Computed values

Ga2CS (space group P3m1), +3% biaxial strain in the (0001) plane by PET-OMAD-S (machine-learned potential) -> V/N 16.6 A^3/atom
GaAlAsSb (space group Pmm2) by HSE06@PBE -> computed band gap 0.66 eV
TaHfN (space group P31m), on the lattice of TaNbN by PBEsol -> computed band gap 0.00 eV
WTaC2 (space group Pmm2, No. 25) by WC -> near-Fermi-level density of states (DOS, window half-width ≈ 0.2 eV) 0.627 states/eV per atom, average Fermi velocity 3.642 10⁵ m/s
BeSnSSe (space group P-6m2, No. 187), at 4 GPa by HSE06@PBE -> computed smallest direct gap 1.237 eV
SrPbF4 (space group R-3m, No. 166), lattice parameters set to BaSrF4 values by PET-MAD-S 1.6 (machine-learned potential) -> wavenumber of the lowest-lying optical phonon at the Brillouin zone centre (negative if imaginary) 50.93 1/cm
BeS (space group P42/mnm, No. 136) by GLLB-SC -> m_e* 0.49 m_0
Co3Fe3S8 (space group R-3m, No. 166) by PBE -> enthalpy of formation -0.42 eV/atom
InSb, (111)-plane biaxial strain: -2% by PET-OMat-S (machine-learned potential) -> V/N 35.5 A^3/atom [measured: unstrained InSb (F-43m): volume 33.85 Å³/atom (diffraction)]
NbInBa4O8 (space group C2/m, No. 12), at 12 GPa by PBE (remark: doubtful) -> m_e* 2.18 m_0
Ga2Ge2S5, two-dimensional structure, lattice parameters set to Sc2Ge2S5 values by vdW-DF (remark: doubtful: the gap is so narrow that the bands may be crossed or inverted) -> computed band gap 0.10 eV
Na2TaO3 (space group C2/m) by PET-OMat-S (machine-learned potential) -> wavenumber of the lowest-lying optical phonon at the Brillouin zone centre (negative if imaginary) 84.33 1/cm
Ga2CaP2 (space group P63/mmc, No. 194), at 1 GPa by PBE -> (V − V_0)/V_0 -1.518 %
Cr3RuAs4 (space group P2/m) by r²SCAN -> net magnetization 1.04 μB per atom
Sn4Cu2AuCo (space group P2/m, No. 10) by PBE -> near-Fermi-level density of states (DOS, window half-width ≈ 0.2 eV) 0.485 states/eV per atom
Ti3CN2 (space group P-3m1, No. 164), lattice parameters set to Hf3CN2 values by PBE -> computed band gap 0.00 eV
PbAu2Na2Ge (space group Cm, No. 8), (001)-plane biaxial strain: +4.5% by PET-OMAD-S (machine-learned potential) -> E(ε) − E(0) 17.30 meV atom⁻¹, average in-plane stress (tensile positive) 2.689 GPa
In8SeS4Te3 (space group Cmm2, No. 35), -1.5% strain applied along the [001] axis by PBEsol -> E(ε) − E(0) 0.697 meV atom⁻¹, uniaxial stress σ (positive in tension) -0.549 GPa
W2PtAl5 (space group P4/mmm), on the lattice of W2NiAl5 by PBE -> near-Fermi-level density of states (DOS, window half-width ≈ 0.2 eV) 0.476 states/eV per atom
Co4GeSi (space group Pmc21, No. 26), non-spin-polarized by rVV10 (remark: doubtful: it includes the strain energy of another functional's geometry) -> relative energy (reference: run with ferromagnetic initial moments) 7.40 meV per Co atom
AlGaSc2O6 (space group P-6m2, No. 187), -0.8% strain applied along the [0001] axis by PBEsol -> computed band gap 3.24 eV
Sn8AuSb (space group C222, No. 21), (001)-plane biaxial strain: +0.75% by r²SCAN -> V/N 27.8 A^3/atom
Ni2Ho2SrP4 (space group C2/c, No. 15) by PBE -> a-axis lattice constant 11.62 angstrom, lattice parameter b 9.030 angstrom, c 7.019 angstrom, lattice angle β of the conventional cell 101.6 deg
Si2CGe (space group Cm, No. 8), (010)-plane biaxial strain: -1.2% by GFN1-xTB (tight binding) -> V/N 15.9 A^3/atom
InYN2 (space group R-3m, No. 166), lattice parameters set to ScInN2 values by GW (G₀W₀@PBE) -> computed band gap 2.84 eV
Hf2TiSe6, sheet by r²SCAN -> electron affinity (EA) 5.23 eV
potarite (HgPd) (space group P4/mmm, No. 123), +4.5% biaxial strain in (001), no Poisson relaxation by PBE (remark: without LO-TO splitting) -> maximum zone-center phonon frequency (no LO-TO splitting) 110 1/cm
KLaHfTiO6 (space group F-43m) by r2SCAN+rVV10 (remark: doubtful) -> hole effective mass m_h* harmonically averaged over directions 1.305 m_0
D03 AlFe3 by PBE -> ρ_calc 6.831 g/cc, mean NN distance 2.486 angstrom, a-axis lattice constant 5.740 angstrom, average Al-site bond length (8 nearest neighbors) 2.486 angstrom [measured: density 6720 kg/m³ (DO3, nominal AlFe3, alloy listed with about 2.5 wt% Cr and 1 wt% Nb), a = 5.792 Å (BiF3 type (D03))]
NaAg2 (space group Fd-3m) by LDA (remark: without LO-TO splitting) -> maximum zone-center phonon frequency (no LO-TO splitting) 255 1/cm
TiZr3Hf2N6 (space group P3m1, No. 156), -3.6% biaxial strain in (0001), no Poisson relaxation by PBEsol -> mean NN distance 2.170 angstrom, smallest first-neighbour distance of hafnium 2.171 angstrom, longest Hf–neighbour distance in the first coordination sphere 2.179 angstrom
Al2TeSe (space group R3m, No. 160) by LDA -> single-crystal elastic constant C13 11.29 GPa, single-crystal elastic constant C33 31.08 GPa, single-crystal elastic constant C44 8.11 GPa, VRH Poisson's ratio 0.256